DFT results

crystal & space group & case & theory & remark & result & experimental value \\
\hline
MgZrFeGe$_2$ & No. 12 & - & WC & doubtful: it includes the strain energy of another functional's geometry & E$_{form}$ -0.4 eV atom⁻¹ & - \\
YZnSn & P63/mmc & - & r2SCAN+D3(BJ) & - & average volume per atom 22 Å³/atom & - \\
rutile RuO$_2$ & - & - & TASK & - & calculated band-gap energy 0.0 eV & band gap = 0 eV (rutile, metallic, no gap) \\
CaGa$_2$Se$_2$Te$_2$ & No. 66 & - & WC & - & average volume per atom 28 Å³/atom & - \\
PbCdSeTe & P2/m & - & HSE & - & calculated band-gap energy 0.2 eV & - \\
InGaWO$_6$ & No. 163 & -1% strain applied along the [0001] axis & HSE & - & mean transverse normal strain 0.244 % & - \\
ordered Ge$_{1.5}$Si$_{1.5}$C & No. 6 & biaxial ε$_∥$ = +1%, (001) plane & AM05 & - & electronic DOS in a window of about ±0.2 eV centered on the Fermi energy 0.163 states/eV per atom & - \\
MgY$_2$Ni$_4$Si$_3$ & No. 115 & (110) in-plane biaxial strain of +1.5%, no out-of-plane cell relaxation & r²SCAN & - & calculated band-gap energy 0.0 eV & - \\
LiLa$_2$AuO$_2$S$_2$ & No. 115 & - & GGA-PBEsol & - & Debye temperature derived from elastic moduli 297.9 K & - \\
Ta$_3$Ti$_2$W$_3$ & No. 71 & - & PET-OMat-S (machine-learned potential) & - & bulk modulus B 190 GPa & - \\
dhcp Al & - & - & EAM (force field) & - & average volume per atom 17 Å³/atom & Al (Fm-3m): volume = 16.41 Å³/atom (diffraction) \\
Bi$_{12}$HfO$_{20}$ & No. 197 & - & HSE & - & average volume per atom 16 Å³/atom & - \\
Ti$_2$TaCu$_6$ & No. 191 & at 3 GPa & GGA-PBEsol & - & average volume per atom 13 Å³/atom & - \\
BaCr4InO7 & F-43m & - & GGA-PBEsol & - & E$_{form}$ -1.6 eV atom⁻¹ & - \\
Ti$_5$ZnCd$_2$ & No. 139 & - & BEEF-vdW & - & electronic DOS in a window of about ±0.2 eV centered on the Fermi energy 1.096 states/eV per atom & - \\
Ge$_3$Si$_4$C$_3$ & No. 8 & at 4 GPa & r2SCAN+rVV10 & doubtful: the k-mesh, or the interpolation on it, may be too coarse & electronic DOS in a window of about ±0.2 eV centered on the Fermi energy 0.085 states/eV per atom & - \\